Simulation summary

Q: What does GGA-PBE give for hcp Sc (space group P63/mmc) (at 6 GPa)?
A: The lowest Γ-point phonon frequency excluding acoustic modes (imaginary reported as negative) is 137.8 1/cm.

Q: What does PBE+U give for tetragonal Rb6Co2O5 (space group #136)?
A: The average volume per atom is 23.0 Å³ per atom.

Q: What does GGA-PBEsol give for tetragonal HfGeTi2O8 (space group #89)?
A: The calculated bandgap energy is 0.52 eV.

Task: estimate the GGA-PBEsol result for bcc antimony.
Answer: incompressibility 71 GPa
As measured, Sb (R-3m) has a bulk modulus of 40.4 GPa (piston-cylinder compression).

Q: What does MEAM (force field) give for Fe9Co5Ni2 (space group P4/mmm) (remark: without LO-TO splitting)?
A: The highest Γ-point phonon frequency is 307 1/cm.

Q: What does GGA-PBE give for In3AsSb2 (space group Cm) (Cm order)?
A: The average volume per atom is 34.1 Å³ per atom.

Task: estimate the r2SCAN meta-GGA result for B20 PtGa.
Answer: average volume per atom 14.9 Å³ per atom

Q: What does PBE+D3(BJ) give for AlCu2InO4 (space group P-3m1)?
A: The lowest Γ-point phonon frequency excluding acoustic modes (imaginary reported as negative) is 37.77 1/cm.

Task: estimate the r2SCAN meta-GGA result for L12 MnPt3.
Answer: volumetric mass density 17.80 g/cm³, nearest-neighbor distance averaged over all atoms 2.764 Å, lattice parameter a 3.909 Å and average of the 12 shortest interatomic distances from the Pt site 2.764 Å
In experiments on it, a = 3.9 Å (diffraction).

Task: estimate the GGA-PBE result for tetragonal LaNdCuO4 (space group #107) (uniaxial [110] strain of -2.4%).
Answer: lattice parameter a 3.948 Å, lattice constant c 12.37 Å, volumetric mass density 7.077 g/cm³, nearest-neighbor distance averaged over all atoms 2.180 Å, smallest first-neighbour distance of copper 1.974 Å and longest Cu bond length in the first coordination shell 1.974 Å

Task: estimate the GGA-PBEsol result for B2 RuHf (space group Pm-3m) (remark: without LO-TO splitting).
Answer: highest Γ-point phonon frequency 172 1/cm

Task: estimate the r2SCAN meta-GGA result for Nb4C3Si MAX phase (uniaxial [0001] strain of -1%).
Answer: calculated bandgap energy 0.00 eV

Task: estimate the GGA-PBEsol result for WZ aluminum arsenide.
Answer: Hill shear modulus 37.86 GPa, Young's modulus (Voigt–Reuss–Hill average) 96.70 GPa, elastic tensor component C11 128.1 GPa, elastic tensor component C12 50.62 GPa and elastic tensor component C13 36.69 GPa
In experiments on AlAs (F-43m), the shear modulus is 44 GPa and the Young's modulus is 116 GPa.

Q: What does PBEsol+D3 give for trigonal Ag3Bi2PS6 (space group #164) (remark: doubtful)?
A: The mean density of states in a window of roughly ±0.4 eV centred on EF is 0.097 states/eV per atom.

Q: What does GGA-PBE give for trigonal Ge2Au2Te5 (space group #164) (remark: doubtful: it includes the strain energy of another functional's geometry)?
A: The formation energy from the elements is -0.05 eV/atom.

Task: estimate the GGA-PBEsol result for In5Al2N7 (space group C2) (+1.6% biaxial strain in the (001) plane).
Answer: lattice parameter a 10.94 Å, b 4.878 Å, lattice constant c 7.435 Å, volumetric mass density 6.126 g/cm³, nearest-neighbor distance averaged over all atoms 2.017 Å and smallest first-neighbour distance of indium 2.149 Å

Q: What does HSE06@PBE give for open-framework silicon (Si24) (-3% (100) biaxial strain) (remark: doubtful: the step to a band edge, which was taken from another method's bands, may not hold here)?
A: The calculated smallest valence-to-conduction band gap at the same k-point is 0.894 eV.
Measurements on unstrained Si (Cmcm) find a smallest direct gap of 1.51 eV (single crystal, optical absorption).

Q: What does r2SCAN meta-GGA give for rhombohedral Cu2Sc3GaO8 (space group #166) (-1.5% (11-20) biaxial strain) (remark: doubtful)?
A: The mean density of states in a window of roughly ±0.4 eV centred on EF is 0.205 states/eV per atom and the spin polarization near EF is -94.87 %.

Q: What does GGA-PBE give for ThCr2Si2-type BaRu2As2 (-2.25% (001) biaxial strain)?
A: The mean density of states in a window of roughly ±0.2 eV centred on EF is 0.441 states/eV per atom, the strain-induced change in total energy is 11.11 meV atom⁻¹ and the mean in-plane stress (negative in compression) is -3.488 GPa.

Q: What does GGA-PBEsol give for monoclinic HgZrTa2O8 (space group #8) (remark: doubtful: it includes the strain energy of another functional's geometry)?
A: The formation energy from the elements is -2.54 eV/atom.

Task: estimate the HSE06@PBE result for a 2D sheet of cadmium sulphide.
Answer: EA 4.16 eV

Q: What does PET-OMat-S (machine-learned potential) give for PbZrO3 (space group Amm2) (+0.75% uniaxial strain along [010])?
A: The lowest Γ-point phonon frequency excluding acoustic modes (imaginary reported as negative) is -67.51 1/cm.

Q: What does HSE06 hybrid DFT give for a 2D sheet of BiSbTe3?
A: The calculated bandgap energy is 1.14 eV.

Task: estimate the GGA-PBE result for hafnium indium carbide MAX phase (uniaxial [1-100] strain of +2.4%).
Answer: average transverse strain -0.452 %